Simulation summary

crystal & symmetry & system & theory & remark & result & experimental value \\
\hline
ordered In$_{0.5}$Ga$_{0.25}$Al$_{0.25}$P & No. 8 & -1.2% (100) biaxial strain & PBEsol & doubtful & average electronic part of the relative permittivity 10.18; polarization-averaged long-wavelength refractive index 3.190 & - \\
AuPS$_{2}$ & No. 8 & - & r²SCAN+D4 & - & average volume per atom 21.8 Å³ per atom & - \\
CoAlGe & No. 129 & +2% (110) biaxial strain, out-of-plane dimension fixed & PBEsol & - & calculated bandgap energy 0.00 eV & - \\
tetragonal SrTiO$_{3}$ & No. 140 & uniaxial [100] strain of +2% & PBEsol & - & frequency of the lowest Γ-point optical mode (negative values denote imaginary frequencies) -135.3 cm⁻¹; average electronic part of the relative permittivity 6.343; polarization-averaged long-wavelength refractive index 2.519 & unstrained SrTiO3 (Pm-3m): refractive index 2.49 (average index); unstrained SrTiO3 (perovskite, Pm-3m): electronic permittivity 5.2 \\
ordered SnZnS$_{1.5}$Se$_{0.5}$ & No. 156 & - & HSE06 & - & calculated bandgap energy 1.00 eV & - \\
Rb$_{2}$PtF$_{4}$Cl$_{2}$ & No. 139 & - & r2SCAN & - & E$_{f}$ -2.07 eV/atom & - \\
CaScTiPt$_{2}$ & No. 119 & - & HSE06 & - & average volume per atom 21.2 Å³ per atom & - \\
CdCo$_{2}$O$_{3}$ & No. 156 & - & HSE06 & not the ground state & magnetic moment per atom 1.00 μ_B/atom & - \\
SrZrO$_{2}$Te & No. 99 & - & rSCAN & doubtful & orientationally averaged effective hole mass (harmonic average) 0.790 mₑ & - \\
Cu2HgGeTeSSe2 & P1 & - & PET-OMAD-S (machine-learned potential) & - & bulk modulus B 61 GPa & - \\
AlAsO$_{4}$ & No. 63 & - & SevenNet-l3i5 (machine-learned potential) & - & bulk modulus B 96 GPa & AlAsO4 (trigonal, P3121): bulk modulus 36 GPa \\
TaAu5 & C2/m & +3% biaxial strain in the (001) plane & CHGNet 0.3.0 (machine-learned potential) & - & average volume per atom 18.6 Å³ per atom & - \\
ordered Hf$_{0.25}$Zr$_{0.75}$VSn & No. 38 & - & AM05 & doubtful: it includes the strain energy of another functional's geometry & E$_{f}$ -0.29 eV/atom & - \\
Hf2ZrNi & P4/mmm & - & LDA & - & DOS within ~0.2 eV of E$_{F}$ 0.732 states/eV per atom; average Fermi velocity 3.604 10⁵ m/s & - \\
RhPdZnAl & No. 99 & uniaxial [110] strain of -1.5% & PET-MAD-S 1.6 (machine-learned potential) & - & average volume per atom 13.6 Å³ per atom & - \\
Na$_{3}$LuBrCl$_{5}$ & No. 1 & - & PET-MAD-S 1.6 (machine-learned potential) & - & Hill-averaged shear modulus G$_{H}$ 8.99 GPa; Young's modulus (Voigt–Reuss–Hill average) 23.66 GPa; Poisson's ratio ν$_{H}$ in the Hill approximation 0.315; polycrystalline P-wave velocity 3.265 km s⁻¹; isotropic aggregate V$_{S}$ 1.696 km s⁻¹; θ$_{D}$ from elastic constants 189.3 K & - \\
ordered Cd$_{0.4}$Hg$_{0.4}$Zn$_{0.2}$Se & No. 8 & +1.5% (001) biaxial strain & Stillinger-Weber (force field) & - & ΔE vs. the undeformed cell 3.412 meV atom⁻¹; average in-plane stress (σ$_{xx}$ + σ$_{yy}$)/2 (tensile > 0) 1.346 GPa & - \\
LuInF$_{4}$ & No. 15 & - & PBEsol & - & orientationally averaged effective hole mass (harmonic average) 1.120 mₑ; Hill-averaged shear modulus G$_{H}$ 15.92 GPa; Young's modulus (Voigt–Reuss–Hill average) 36.17 GPa; Poisson's ratio ν$_{H}$ in the Hill approximation 0.136; polycrystalline P-wave velocity 2.586 km s⁻¹ & - \\
SrCa$_{2}$SSe$_{2}$ & No. 71 & -3.6% (001) biaxial strain, out-of-plane dimension fixed & LDA & without LO-TO splitting & ω$_{max}$(Γ) 290 cm⁻¹ & - \\
RbPSSe$_{2}$ & No. 71 & - & PET-OMAD-S (machine-learned potential) & - & Hill-averaged shear modulus G$_{H}$ 4.04 GPa; Young's modulus (Voigt–Reuss–Hill average) 10.71 GPa; Poisson's ratio ν$_{H}$ in the Hill approximation 0.325; polycrystalline P-wave velocity 2.111 km s⁻¹; isotropic aggregate V$_{S}$ 1.075 km s⁻¹; θ$_{D}$ from elastic constants 116.6 K & - \\
RuRh$_{2}$In$_{3}$ & No. 123 & - & HSE06 & - & average volume per atom 16.3 Å³ per atom & - \\
Ti$_{2}$PtPdCu$_{2}$Al$_{2}$ & No. 115 & - & SevenNet-0 (machine-learned potential) & doubtful: it relaxed to a cell whose proportions differ from the given one's by over 8% & C$_{11}$ 185.1 GPa; C$_{12}$ 119.7 GPa; C$_{13}$ 152.2 GPa; C$_{33}$ 179.1 GPa; C$_{44}$ 34.49 GPa & - \\
Sn$_{2}$NbTe$_{6}$ & No. 12 & - & rVV10 & - & average volume per atom 32.0 Å³ per atom & - \\
BaMg$_{4}$Ga$_{2}$Pb & No. 123 & - & PET-OMAD-S (machine-learned potential) & - & C$_{44}$ 31.82 GPa; Poisson's ratio ν$_{H}$ in the Hill approximation 0.228; polycrystalline P-wave velocity 3.905 km s⁻¹; isotropic aggregate V$_{S}$ 2.317 km s⁻¹; θ$_{D}$ from elastic constants 259.0 K & - \\
Au4AgIn & C2/m & - & rev-vdW-DF2 & - & DOS within ~0.2 eV of E$_{F}$ 0.319 states/eV per atom & - \\
MgSnO$_{3}$ & No. 11 & - & HSE06+D3 & - & average volume per atom 13.6 Å³ per atom & - \\
ZrMoP & No. 189 & - & HSE06 & - & DOS within ~0.2 eV of E$_{F}$ 0.297 states/eV per atom & - \\
PdSn & No. 194 & at the lattice parameters of AuSn & PBEsol & - & DOS within ~0.2 eV of E$_{F}$ 0.521 states/eV per atom; average Fermi velocity 7.929 10⁵ m/s; isotropically averaged Drude plasma energy 6.863 eV; in-plane Drude plasma frequency 7.600 eV; c-axis Drude plasma frequency 5.077 eV; mean ρ$_{0}$ × λ over crystal directions 9.684 10⁻¹⁶ Ω m² & - \\
ordered Cs$_{0.5}$Na$_{0.5}$SnCl$_{3}$ & No. 146 & - & PET-MAD-S 1.6 (machine-learned potential) & - & Hill-averaged shear modulus G$_{H}$ 2.50 GPa; Young's modulus (Voigt–Reuss–Hill average) 6.84 GPa; C$_{11}$ 13.39 GPa; C$_{12}$ 8.98 GPa; C$_{13}$ 6.72 GPa; C$_{33}$ 8.93 GPa & - \\
RbK3Zn2As2H2 & Pm & -1.2% uniaxial strain along [001] & r2SCAN & - & first-shell As bond distance (max.) 2.413 Å; average transverse strain 0.247 % & - \\
rhombohedral Sb2Te3 & R-3m & -0.8% uniaxial strain along [1-100] & r²SCAN+rVV10 & - & average volume per atom 32.8 Å³ per atom & unstrained Sb2Te3 (R-3m): volume 31.97 Å³/atom (302 K, diffraction) \\
ordered In$_{0.5}$Ga$_{0.5}$P$_{0.75}$Sb$_{0.25}$ & No. 160 & at the lattice parameters of In$_{2}$Ga$_{2}$As$_{3}$Sb & r2SCAN & - & frequency of the lowest Γ-point optical mode (negative values denote imaginary frequencies) 45.30 cm⁻¹ & - \\